Compound & Space group & Case & Theory & Remark & Result & experiment \\
\hline
2H-SnS$_2$ & - & under biaxial strain of -0.8% in the (0001) plane & GW (G0W0 from LDA) & - & calculated smallest direct gap 2.743 eV & unstrained SnS2 (CdI2 type, P-3m1): smallest direct gap = 2.88 eV (single crystal, forbidden direct transitions, optical absorption) \\
trigonal Ge$_2$S$_3$Se & P3m1, No. 156 & - & LDA & - & formation energy -0.40 eV/atom & - \\
Mo3VS7Se & Cm & - & LDA & doubtful & density of states within about 0.4 eV of the Fermi level 0.255 states/eV per atom & - \\
t-Te & - & under biaxial strain of -1.5% in the (10$\bar{1}$0) plane & PBE & - & lattice constant c 5.868 Å; density 6.115 g/cm³; mean distance to the nearest neighbour 2.887 Å; shortest distance from Te to its first shell of neighbours 2.883 Å; longest distance from Te to its first shell of neighbours 2.894 Å; strain normal to the (10-10) plane 1.867 % & unstrained Te (hexagonal-rhombohedral, metallic, P3121): density = 6.24 g/cm³; unstrained Te (selenium type, hexagonal, P3121): a = 4.457, c = 5.929 Å \\
B-Nb2O5 & C2/c & +1.6% uniaxial strain along [010], other dimensions held & PBEsol & - & mean distance to the nearest neighbour 1.862 Å; shortest distance from O to its first shell of neighbours 1.802 Å; longest distance from O to its first shell of neighbours 2.206 Å & - \\
monoclinic YNbO$_4$ & P2$_1$, No. 4 & under biaxial strain of -1% in the (001) plane & TPSS & - & volume 12.1 Å³/atom & unstrained YNbO4 (C2/c): volume = 12.22 Å³/atom (diffraction) \\
tetragonal Pb$_2$CuO$_2$Cl$_2$ & I4/mmm, No. 139 & fixed Ca$_2$CuO$_2$Cl$_2$ cell & rev-vdW-DF2 & - & density of states within about 0.2 eV of the Fermi level 0.132 states/eV per atom & - \\
hexagonal IrRh$_3$ & P$\bar{6}$m2, No. 187 & - & LDA & - & volume 13.4 Å³/atom & - \\
CoNiSi4 & C2/m & -1.2% uniaxial strain along [100] & PBEsol & - & lattice constant a 12.36 Å; lattice constant b 3.774 Å; lattice constant c 6.563 Å; density 5.062 g/cm³; mean distance to the nearest neighbour 2.286 Å; shortest distance from Ni to its first shell of neighbours 2.296 Å & - \\
tetragonal CrWVO$_6$ & P$\bar{4}$2$_1$m, No. 113 & - & r²SCAN & - & magnetic moment 0.56 μB/atom & - \\
orthorhombic ThGa & Pnma, No. 62 & - & PBEsol & - & lattice constant a 16.19 Å; lattice constant b 4.074 Å; lattice constant c 5.996 Å; density 10.14 g/cm³; mean distance to the nearest neighbour 2.839 Å; shortest distance from Ga to another atom 2.595 Å & a = 16.346, b = 4.136, c = 6.053 Å (diffraction, on the paper's own axes) \\
Hf$_2$TiS$_6$ & - & nanosheet & PBEsol & - & calculated smallest direct gap 0.523 eV & - \\
monoclinic SbGa$_2$BN$_4$ & Cm, No. 8 & P = 5 GPa & optB88-vdW & - & density of states within about 0.2 eV of the Fermi level 0.082 states/eV per atom & - \\
cubic VO & Pm$\bar{3}$m, No. 221 & fixed NbO cell & MACE-MPA-0 (machine-learned potential) & - & shear modulus (Hill average) 43.54 GPa; Young's modulus (Hill average) 116.0 GPa; elastic constant C11 140.8 GPa; elastic constant C12 101.8 GPa; elastic constant C44 73.87 GPa; Poisson's ratio (Hill average) 0.332 & - \\
Ge7C & Cm & - & GFN1-xTB (tight binding) & - & volume 21.3 Å³/atom & - \\
monoclinic Cs$_5$RbBr$_6$ & P2/m, No. 10 & fixed Cs$_5$RbI$_6$ cell & WC & doubtful & hole mass (harmonic mean over directions) 1.562 m_e & - \\
tetragonal La$_2$NiZnBi$_4$ & P$\bar{4}$m2, No. 115 & P = 4 GPa & PBEsol & - & density of states within about 0.2 eV of the Fermi level 0.439 states/eV per atom & - \\
Hf2ZrVO8 & Cmmm & - & PET-OMat-S (machine-learned potential) & - & volume 12.2 Å³/atom & - \\
cubic CaTiO$_3$ & - & - & PBE & - & shear modulus (Hill average) 103.8 GPa; Young's modulus (Hill average) 260.1 GPa; elastic constant C11 332.1 GPa; elastic constant C12 96.98 GPa; elastic constant C44 95.51 GPa & CaTiO3 (perovskite, Pnma): shear modulus = 104 GPa \\
tetragonal CePdGa$_6$ & P4/mmm, No. 123 & -3% (100) biaxial strain, out-of-plane dimension fixed & r²SCAN & doubtful: the average over energy may be far from the value at the Fermi level itself, and can even change the other way & density of states within about 0.2 eV of the Fermi level 0.563 states/eV per atom & - \\
orthorhombic TaNBr & Cmmm, No. 65 & P = 4 GPa & PBE & - & longest distance from Ta to its first shell of neighbours 2.077 Å; change in volume -2.925 % & - \\
ZrRuPBr & Pmm2 & - & PET-OMAD-S (machine-learned potential) & without LO-TO splitting & highest zone-center phonon 302 cm-1 & - \\
monoclinic ScIn$_2$GaN$_4$ & Cm, No. 8 & under biaxial strain of -1.5% in the (001) plane & PBEsol & - & longest distance from Sc to its first shell of neighbours 2.123 Å; strain normal to the (001) plane 1.452 % & - \\
trigonal Fe$_3$Co$_2$Mn & P$\bar{3}$m1, No. 164 & under biaxial strain of +0.5% in the (0001) plane & PET-OMat-S (machine-learned potential) & - & volume 11.3 Å³/atom & - \\